Computed values

| crystal | symmetry | system | theory | remark | result | lab value |
|---|---|---|---|---|---|---|
| L12 NiPt3 | No. 221 | neutral oxygen interstitial, supercell size: 32 atoms | DFT-PBEsol | doubtful | net spin moment of the cell 8.339 μB | - |
| orthorhombic WMoN2 | No. 58 | - | DFT-PBE | - | lattice constant a 4.950 Å; lattice constant b 5.749 Å; lattice constant c 2.855 Å; density 12.58 g/cm³; mean distance to the nearest neighbour 2.183 Å; shortest distance between two atoms 2.183 Å | - |
| B2 TiFe | - | - | DFT (r2SCAN) | - | density of states within about 0.2 eV of the Fermi level 0.203 states/eV per atom; mean Fermi velocity 5.312 10⁵ m/s | - |
| TiNbRu4Al2 | R-3m | - | DFT-PBE | - | lattice constant a 4.342 Å; lattice constant c 21.25 Å; density 8.603 g/cm³; mean distance to the nearest neighbour 2.637 Å; shortest distance between two atoms 2.621 Å | - |
| A15 Nb3Al | - | tin substitutional on aluminum, site fraction 1/8 | DFT (r2SCAN) | - | lattice constant a 5.195 Å; mean distance from the doped site to its 12 nearest neighbours 2.964 Å; change in volume per atom 0.913 % | - |
| orthorhombic Sr2CuO3 | No. 71 | - | DFT-PBE | - | lattice constant a 3.552 Å; lattice constant b 3.978 Å; lattice constant c 12.70 Å; density 5.308 g/cm³; mean distance to the nearest neighbour 2.154 Å; shortest distance between two atoms 1.965 Å | a = 12.72, b = 3.904, c = 3.496 Å (orthorhombic chain cuprate, powder X-ray diffraction, on the paper's own axes) |
| rhombohedral IrCoSi4(11-20) | No. 166 | 5.8 Å thick | SevenNet-l3i5 (machine-learned potential) | - | surface energy 1.35 J/m² | - |
| cubic Li2AuCd | No. 225 | neutral cadmium-on-gold antisite, relative to the pure elements, supercell of 32 atoms | LAK | - | defect formation energy 0.87 eV | - |
| Zn2SSe | R3m | (11-20) surface, 5.8 Å film | GLLB-SC | - | calculated band gap 3.86 eV | - |
| cubic MgCu2 | No. 227 | neutral copper-on-magnesium antisite, 24-site supercell, μ_Mg at the Mg-rich limit | MACE-MPA-0 (machine-learned potential) | - | defect formation energy 0.99 eV | - |
| B2 MgY(110) | No. 221 | 8.1 Å thick | DFT-PBE | - | mean distance to the nearest neighbour 3.241 Å; distance between the film's outermost nuclei 5.370 Å; shortest distance between two atoms 3.193 Å | - |
| cubic Na6S2O8FCl | No. 225 | neutral sulfur vacancy, relative to the pure elements, supercell of 36 atoms | PET-OMat-S (machine-learned potential) | - | defect formation energy 14.26 eV | - |